## AlTaO4 (P-4m2), under 1.5 GPa
HSE06@PBE results
calculated bandgap: 5.06 eV

## WMoS3Se, 2D sheet
HSE06 results
calculated bandgap: 2.31 eV

## hexagonal K2CO3, +1.5% strain applied along the [0001] axis
HSE06@PBE results
calculated bandgap: 5.02 eV

## wurtzite SiC, -1% strain applied along the [1-100] axis
PBE results
calculated bandgap: 2.20 eV
lab value: unstrained SiC (2H, P63mc): band gap = 3.35 eV (indirect)

## Zn5Ga (P-6m2), -3% strain applied along the [1-100] axis
PBEsol+D3(BJ) results
calculated bandgap: 0.00 eV

## MgZnO2 (P-4m2), +1.5% biaxial strain in the (001) plane
PBE results
calculated bandgap: 1.90 eV
lab value: Mg0.5Zn0.5O (alloy): band gap = 4.5 eV (film)

## MoWO4 (Cmmm)
PBEsol results
calculated bandgap: 0.00 eV

## Cd3MgZnSeTe4 (C222)
rSCAN results
calculated bandgap: 1.40 eV

## SnGeC14 (P-4m2), +0.5% biaxial strain in the (001) plane
HSE06 results
calculated bandgap: 2.79 eV

## ZrSi2O6 (C222), under 1.5 GPa
LDA results
calculated bandgap: 4.85 eV

## GaAl2BN4 (Pm), under 6 GPa
AM05 results
calculated bandgap: 3.47 eV

## GeSi5C6 (P3m1), on the lattice of SnSi5C6
HSE06 results
calculated bandgap: 2.61 eV

## HfTaC2 (R-3m), on the lattice of TiTaC2
WC results
calculated bandgap: 0.00 eV

## InAlPAs (R3m)
r²SCAN results
calculated bandgap: 1.70 eV

## GaBP2 (R3m), under 4.5 GPa
PBEsol results
remark: doubtful: the gap is so narrow that the bands may be crossed or inverted
calculated bandgap: 0.14 eV

## B2 CsBr, under 6 GPa
r²SCAN results
remark: doubtful
calculated bandgap: 5.03 eV
lab value: CsBr (Pm-3m) at ambient pressure: band gap = 7.3 eV